DFT results

GdY2Fe9 (R3m) by GGA-PBEsol => calculated E_g 0.00 eV
Sn4As3 (R-3m), Sn-site Cd (Cd_Sn) (3-fold site), 1 in every 16 substituted by r2SCAN meta-GGA (remark: doubtful: it includes the strain energy of another functional's geometry) => substitutional energy 0.08 eV
defect chalcopyrite CdGa2Se4 (I-4) by PBE0@PBE => calculated largest spacing between adjacent energy levels near the Fermi level 2.914 eV, calculated occupied-unoccupied gap 2.914 eV [expt.: band gap 2.43 eV (defect chalcopyrite, 298 K)]
AlGaS3 (R3c) by GGA-PBE => lattice constant a 6.139 Å, lattice parameter c 16.63 Å, mass density 3.542 g/cm^3, mean nearest-neighbor separation 2.398 Å, mean bond length at the Al site for 6-fold coordination 2.433 Å
PdPtTe2 (R3m), neutral native Pd interstitial (Pd_i), relative to the pure elements, supercell of 28 atoms by MACE-MPA-0 (machine-learned potential) (remark: doubtful: it includes the strain energy of another functional's geometry) => defect formation enthalpy ΔH_f 0.01 eV
Cd2YBiO4Br2 (Pm) by revPBE => formation enthalpy -1.57 eV per atom
2H-WS2 (P63/mmc), sheet, 5 layers by rev-vdW-DF2 => ionization energy 5.36 eV [expt.: WS2 (R3m): ionisation energy 5.74 eV (film, 1 layer)]
(11-20)-oriented GaAlAsBi surface (R3m), d_slab = 10.8 Å by DFT-LDA (remark: doubtful: it includes the strain energy of another functional's geometry) => surface energy per unit area 0.53 J/m²
(010)-oriented Rh2Sn surface (Pnma), d_slab = 6.3 Å by revPBE => calculated E_g 0.00 eV
(010)-oriented PdNiGe2 surface (Pmc21), d_slab = 12.0 Å by optB88-vdW => work function 4.33 eV
marcasite-type ruthenium diarsenide, Ru-site Ir (Ir_Ru), 1 in every 8 substituted by GGA-PBE => lattice constant a 5.488 Å, b lattice parameter 6.234 Å, lattice parameter c 3.024 Å, ⟨d_NN⟩ (dopant site, 6-fold coordination) 2.509 Å, ΔV/V (per-atom volumes) 0.421 %
GeSiN2O (Cm), O-site F (F_O) (next to 2 Ge), 1 in every 6 substituted by GGA-PBE => largest atomic spin magnetic moment 0.099 μ_B
Hf2ZrTi2S10 (C2), freestanding sheet, number of layers: 1 by rev-vdW-DF2 => ionization energy 6.39 eV
TaNbP2 (Imm2), neutral Nb-on-P antisite (Nb_P) (next to 2 Nb and 4 Ta), 36-atom simulation cell by optB88-vdW => calculated occupied-unoccupied gap 0.000 eV
Zr5Al2C3 (R-3m), neutral vacancy on the Zr sublattice (V_Zr) (site 1 of 3), relative to the pure elements, supercell of 30 atoms by GGA-PBEsol => defect formation enthalpy ΔH_f 8.10 eV
(11-20)-oriented HfMoN2 surface (P-6m2), d_slab = 7.2 Å by GGA-PBE => work function 3.08 eV